crystal & symmetry & system & method & remark & result & experiment \\
\hline
CuHf$_3$O & Cmcm, #63 & - & r2SCAN meta-GGA & - & magnetic moment per atom 0.0 μ_B/atom & - \\
Zr$_5$Mg$_3$ & Pmm2, #25 & - & r2SCAN meta-GGA & - & rigidity modulus 28 GPa; Young's modulus 74 GPa & - \\
SnHg$_2$S$_2$Br$_2$ & P2$_1$/c, #14 & - & r2SCAN+rVV10 & - & average volume per atom 28 Å³ per atom & - \\
NbSrO$_3$ & Pnma, #62 & - & r2SCAN meta-GGA & - & ΔE$_f$ -3.1 eV per atom & - \\
thallic sulfide & R$\bar{3}$m, #166 & - & r2SCAN+rVV10 & - & rigidity modulus 17 GPa; Young's modulus 45 GPa & - \\
In$_7$Pd$_4$La$_3$ & C2/m, #12 & (001) surface & r2SCAN+rVV10 & - & surface energy 1.1 J/m2 & - \\
AgPd$_2$Mg & I4/mmm, #139 & (114) surface & DFT (PBEsol) & - & work function 4.5 eV & - \\
intermetallic Tm6CoBi2 & P-62m & - & r2SCAN meta-GGA & - & density ρ 10.43 g cm⁻³; DOS(E$_F$) 0.47 per eV per atom & - \\
Lu3Ga5O12 & Ia-3d & interstitial Ga & r2SCAN, against HSE06's band edges & - & deepest defect energy level (above the VBM or below the CBM, whichever is closer) 1.46 eV & - \\
Pd4Au3Al & I4/mmm & - & r2SCAN meta-GGA & - & bulk elastic modulus 170 GPa & - \\
Nb$_2$SrBa$_3$O$_9$ & P$\bar{3}$m1, #164 & - & r2SCAN meta-GGA & - & ε$_∞$ (r2SCAN) 4.23 & - \\
BaGe$_6$ & Cmcm, #63 & - & r2SCAN meta-GGA & - & mean formation energy of a set of vacancies 0.42 eV & - \\
Fe4Ga & I4/m & (211) surface & r2SCAN meta-GGA & - & work function 3.9 eV & - \\
Nb$_2$CBi$_2$ & R$\bar{3}$m, #166 & - & r2SCAN+D4 & - & average volume per atom 21 Å³ per atom & - \\
antiperovskite SnSr$_3$O & Pm$\bar{3}$m, #221 & (110) surface & RPBE & - & energy of hydrogen adsorption with the revised Perdew–Burke–Ernzerhof (RPBE) functional -0.34 eV & - \\
Ga$_3$O$_3$N & R$\bar{3}$m, #166 & (01$\bar{1}$2) surface & r2SCAN meta-GGA & may be polar & surface energy 1.8 J/m2 & - \\
PbBiO$_5$P & P$\bar{1}$, #2 & - & r2SCAN meta-GGA & - & bulk elastic modulus 45 GPa & - \\
2H-BaCoO3 & P63/mmc & - & r2SCAN+U & - & average volume per atom 13 Å³ per atom & BaCoO3 (P-6m2): volume = 13.11 Å³/atom (diffraction) \\
Nb3Tc & Fm-3m & (110) surface & r2SCAN meta-GGA & - & surface energy 2.5 J/m2 & - \\
TaTeCl$_9$ & C2/c, #15 & Co substituting for Te (Co$_{Te}$) & r2SCAN+rVV10, against HSE06's band edges & - & acceptor CTL w.r.t. VBM 1.60 eV; deepest defect energy level (above the VBM or below the CBM, whichever is closer) 1.60 eV & - \\
SbTeS5 & P1 & - & r2SCAN+rVV10 & - & ΔE$_f$ 0.0 eV per atom & - \\
CuC2H4SI & P-1 & (001) surface, slab: large & the study of adsorption in HSE06 (starting from r2SCAN+rVV10's structures) & - & energy of adsorption of CO from the Heyd–Scuseria–Ernzerhof (HSE06) functional -0.02 eV & - \\
W$_2$Ba$_3$O$_9$ & R$\bar{3}$m, #166 & - & r2SCAN meta-GGA & - & average volume per atom 14 Å³ per atom & W2Ba3O9 (R-3c): volume = 14.77 Å³/atom (diffraction) \\
Hf$_2$MgN$_3$ & Pnma, #62 & (010) surface & r2SCAN meta-GGA & - & surface energy 1.5 J/m2 & - \\